| formula | symmetry | case | theory | remark | result | experiment |
|---|---|---|---|---|---|---|
| body-centered cubic Pd | - | - | revPBE | - | density of states within about 0.2 eV of the Fermi level 1.400 states/eV per atom; mean Fermi velocity 4.302 10⁵ m/s | - |
| FMoSb | P-6m2 | - | MS2 | - | density of states within about 0.2 eV of the Fermi level 0.688 states/eV per atom; spin polarisation near the Fermi level -29.62 %; largest spin moment on one atom 0.434 μB | - |
| merenskyite (PdTe₂) | - | - | LAK | - | density of states within about 0.2 eV of the Fermi level 0.455 states/eV per atom | - |
| C₂Ge₂Si₃Sn | Cmm2 | - | GFN1-xTB (tight binding) | - | density of states within about 0.2 eV of the Fermi level 0.266 states/eV per atom; shear modulus (Hill average) 48.07 GPa; Young's modulus (Hill average) 127.4 GPa; Poisson's ratio (Hill average) 0.325; longitudinal speed of sound in a polycrystal 6.251 km/s; transverse speed of sound in a polycrystal 3.184 km/s | - |
| O₆PbRu₂Sr | I-42m | - | PBE | - | density of states within about 0.2 eV of the Fermi level 0.487 states/eV per atom; spin polarisation near the Fermi level -33.29 %; largest spin moment on one atom 0.965 μB | - |
| CoPd | R-3m | - | LDA (VWN) | - | density of states within about 0.2 eV of the Fermi level 1.207 states/eV per atom; mean Fermi velocity 3.303 10⁵ m/s; spin polarisation near the Fermi level -75.48 %; largest spin moment on one atom 1.924 μB | CoPd (alloy, Fm-3m): ordered moment = 2 μB (for Co, neutron diffuse scattering) |
| AgAuB₂C₂ | P-3m1 | - | r2SCAN+rVV10 | - | density of states within about 0.2 eV of the Fermi level 0.209 states/eV per atom | - |
| Ag₂AuSn | Pm | - | PBE | - | density of states within about 0.2 eV of the Fermi level 0.286 states/eV per atom | - |
| TaMoCo2 | Cmmm | +3.6% shear strain between [001] and [100] | PBE | doubtful: the k-mesh, or the interpolation on it, may be too coarse | density of states within about 0.2 eV of the Fermi level 0.969 states/eV per atom; mean Fermi velocity 3.765 10⁵ m/s | - |
| AgF₃Rb | I4/mcm | on the lattice of CsAgF3 | r2SCAN | - | density of states within about 0.2 eV of the Fermi level 0.227 states/eV per atom | - |
| LuSe₄Ta | P-4m2 | - | PBE | doubtful | density of states within about 0.2 eV of the Fermi level 0.146 states/eV per atom | - |
| S₄WZr | P-6m2 | - | LDA | doubtful | density of states within about 0.2 eV of the Fermi level 0.196 states/eV per atom | - |
| LaZn₂ | P6/mmm | - | PBE+D3(BJ) | - | density of states within about 0.2 eV of the Fermi level 0.829 states/eV per atom; mean Fermi velocity 4.013 10⁵ m/s | - |
| L11 CuNi | - | at 1.5 GPa | PBEsol | - | density of states within about 0.2 eV of the Fermi level 0.856 states/eV per atom; mean Fermi velocity 3.485 10⁵ m/s | - |
| Au₂Cu₂InSn | I4mm | - | PBEsol | - | density of states within about 0.2 eV of the Fermi level 0.295 states/eV per atom | - |
| NbN | Fm-3m | - | r2SCAN | - | density of states within about 0.2 eV of the Fermi level 0.475 states/eV per atom; mean Fermi velocity 8.495 10⁵ m/s | - |
| CoNiRu₂ | P-6m2 | - | PBEsol | doubtful | density of states within about 0.2 eV of the Fermi level 1.103 states/eV per atom; spin polarisation near the Fermi level 7.31 % | - |
| Hf2Au | I4/mmm | -0.75% biaxial strain in the (001) plane | PBEsol | - | density of states within about 0.2 eV of the Fermi level 0.360 states/eV per atom; mean Fermi velocity 5.068 10⁵ m/s; energy relative to the unstrained cell 0.998 meV/atom; mean in-plane stress, positive in tension -1.133 GPa | - |
| In₂Zn | I4/mcm | +2.4% uniaxial strain along [001] | PBE+D3(BJ) | - | density of states within about 0.2 eV of the Fermi level 0.400 states/eV per atom | - |
| antifluorite Mg₂Sn | Fm-3m | - | PW91 | - | density of states within about 0.2 eV of the Fermi level 0.082 states/eV per atom | - |
| HfMoN₂ | P-3m1 | - | RPBE | doubtful | density of states within about 0.2 eV of the Fermi level 0.297 states/eV per atom | - |
| Sc4RuZnGa2 | R-3m | -2.25% uniaxial strain along [0001] | PBEsol | - | density of states within about 0.2 eV of the Fermi level 0.479 states/eV per atom; energy relative to the unstrained cell 5.992 meV/atom; uniaxial stress, positive in tension -4.887 GPa | - |
| HfRu₄Si₄Ta | P4/mmm | - | r2SCAN | - | density of states within about 0.2 eV of the Fermi level 0.473 states/eV per atom | - |
| LiC | P63/mmc | - | PBEsol | doubtful | density of states within about 0.2 eV of the Fermi level 0.441 states/eV per atom | - |